With PBEsol, we obtain for the (0001) surface of Li2 Mn1 O2 (space group P-3m1) (thickness t = 15.7 Å) a net spin moment of 1.0 μ_B/atom.
With MACE-MPA-0 (machine-learned potential), we obtain for Ge2 Si2 Ti1 Zr1 (space group C2) an incompressibility of 134 GPa.
Calculations on the Ag_Mg defect in magnesium indium sulfide (MgIn2S4) (space group I41/amd) (1 in every 4 substituted) with r²SCAN yield a computed largest spacing between adjacent energy levels near the Fermi level of 1.992 eV and a computed E_LUMO − E_HOMO of 0.000 eV.
With PBE, we obtain for Ga4As3N (space group P-43m) an a-axis length of 5.451 angstrom.
Calculations on ordered Ta0.5Nb0.5C (space group R-3m) with RPBE yield a mean density of states in a window of roughly ±0.2 eV centred on EF of 0.341 states/eV per atom and a ⟨vF⟩ of 7.349 10⁵ m/s.
With PBEsol, we obtain for the (010) surface of Cd1 Hg1 S4 Zn2 (space group Cm) (thickness t = 5.9 Å) an E_vac − E_VBM of 6.0 eV.
With r²SCAN, we obtain for the (001) surface of TiGeSi (space group C2/c) (10.7 Å film) (remark: doubtful: it includes the strain energy of another functional's geometry) a surface energy γ of 1.7 J/m².
With EAM (force field), we obtain for the (11-20) surface of Au6 Cu1 (space group R-3m) (thickness t = 7.3 Å) a surface energy γ of 1.5 J/m².
With LDA, we obtain for the Fe_V defect in Mo1 S4 V1 (space group P-6m2) (1 in every 4 substituted) (remark: doubtful) a total magnetic moment per cell of 0.000 μ_B.
With PBEsol, we obtain for HfSiC2 (space group R3m) an atomic volume of 13 Å^3/atom.
Calculations on Ir1 Pd1 (space group R-3m) with PBE yield a mean density of states in a window of roughly ±0.2 eV centred on EF of 1.310 states/eV per atom and a ⟨vF⟩ of 3.817 10⁵ m/s.
With PBEsol, we obtain for the neutral V_Ag defect (next to 4 Ag and 8 Au) in Ag3 Au5 (space group I4/mmm) (supercell size: 32 atoms) an avg. 1NN radial relaxation around the defect (+ outward, − inward) of -0.038 angstrom and a largest displacement of a host atom of 0.078 angstrom.
With r²SCAN, we obtain for the (010) surface of S1 Sb2 Se1 Te1 (space group P21/m) (thickness t = 8.1 Å) an E_vac − E_VBM of 5.2 eV.
With HSE06@PBE, we obtain for sodium antimonite (NaSbO2) (space group C2/c) a computed smallest valence-to-conduction band gap at the same k-point of 2.335 eV.
Calculations on Cu3Au-type Pt3Pb with PBEsol yield an a-axis length of 4.068 angstrom. Measurements on Pt3Pb (Pm-3m) find a = 4.058 Å (diffraction).
With PBE, we obtain for the (0001) surface of corundum-type indium oxide (space group R-3c) (thickness t = 4.8 Å) an E_vac − E_CBM of 4.2 eV. As measured, In2O3 (Ia-3) has an electron affinity of 4.5 eV.
With rev-vdW-DF2, we obtain for a two-dimensional structure of ordered Hf0.5Zr0.5Se2 (space group C2/m) (number of layers: 2) an E_vac − E_VBM of 5.7 eV.
With PBEsol, we obtain for the neutral V_Sn defect (site 2 of 2) in ordered Sn0.75Ge0.25O2 (space group Cmmm) (24-atom cell, chemical potentials of the pure elements) (remark: doubtful: it includes the strain energy of another functional's geometry) a defect formation enthalpy ΔHf of 11.9 eV.
Calculations on the neutral H_i defect in ordered Mg1.5Zn0.5In (space group P-62m) (supercell size: 36 atoms) with PBE yield a mean density of states in a window of roughly ±0.4 eV centred on EF of 0.409 states/eV per atom.
Calculations on As1 P1 S4 Sb4 (space group Cm) with PET-OMAD-S (machine-learned potential) yield an incompressibility of 34 GPa.
With LDA, we obtain for Ge1 Mg2 N4 Si1 (space group Pc) a computed largest spacing between adjacent energy levels near the Fermi level of 3.450 eV and a computed E_LUMO − E_HOMO of 3.450 eV.
Calculations on the (010) surface of SnSiGe (space group Cm) (6.3 Å film, hydrogen-capped) with PBE yield an E_vac − E_CBM of 3.4 eV.
With LDA, we obtain for Ca1 F4 Zn1 (space group P4/mmm) (remark: doubtful: it includes the strain energy of another functional's geometry) an energy relative to the composition-weighted average of CaF2 and ZnF2 in their Fm-3m forms of 39.43 meV atom⁻¹.
Calculations on a two-dimensional structure of gamma-indium monoselenide (number of layers: 3) with r²SCAN yield an E_vac − E_VBM of 5.8 eV.
With PBEsol, we obtain for the (010) surface of Mn2CoNiP2 (space group P21/m) (5.1 Å film) a computed VBM–CBM gap of 0.0 eV.
With PBEsol, we obtain for the neutral Au_Sn defect in Au1 Cd1 Sn2 (space group P-3m1) (supercell size: 36 atoms) an avg. 1NN radial relaxation around the defect (+ outward, − inward) of -0.175 angstrom and a largest displacement of a host atom of 0.486 angstrom.
Calculations on the Zr_W defect (site 2 of 3) in ordered W0.875Mo0.125 (space group P-4m2) (7.14% Zr substitution) with PBEsol yield an a-axis length of 5.071 angstrom, a unit-cell parameter c of 5.035 angstrom, an average nearest-neighbor distance at the 14-coordinate dopant site of 2.961 angstrom and a relative change in mean atomic volume of 1.599 %.
Calculations on N3 Nb1 Ti2 (space group P-3m1) with PBEsol yield a mean density of states in a window of roughly ±0.2 eV centred on EF of 0.429 states/eV per atom.
Calculations on S1 Se1 Sn1 (space group P63mc) (+1.6% biaxial strain in the (0001) plane, indexed on the ordered cell) with HSE06 yield a computed largest spacing between adjacent energy levels near the Fermi level of 1.121 eV and a computed E_LUMO − E_HOMO of 1.121 eV. When S1 Se1 Sn1 (alloy, P-3m1) is measured, the band gap is 1.59 eV (nanostructure, diffuse reflectance).
Calculations on a neutral Te vacancy (site 3 of 5) in MgZn4Te5 (space group Cm) (30-atom cell, from the pure elements) with PBE (remark: doubtful: it includes the strain energy of another functional's geometry) yield a defect formation enthalpy ΔHf of 2.8 eV.
Calculations on Mg6SbP2As (space group C2/m) with SCAN (remark: doubtful: it includes the strain energy of another functional's geometry) yield an energy relative to the composition-weighted average of Mg6P3As and Mg6Sb3As in their R-3m forms of 9.402 meV atom⁻¹.
With HSE06@PBE, we obtain for Cd1 Cl6 Cs2 Pb1 (space group P4/mmm) a computed largest spacing between adjacent energy levels near the Fermi level of 2.786 eV and a computed E_LUMO − E_HOMO of 2.786 eV.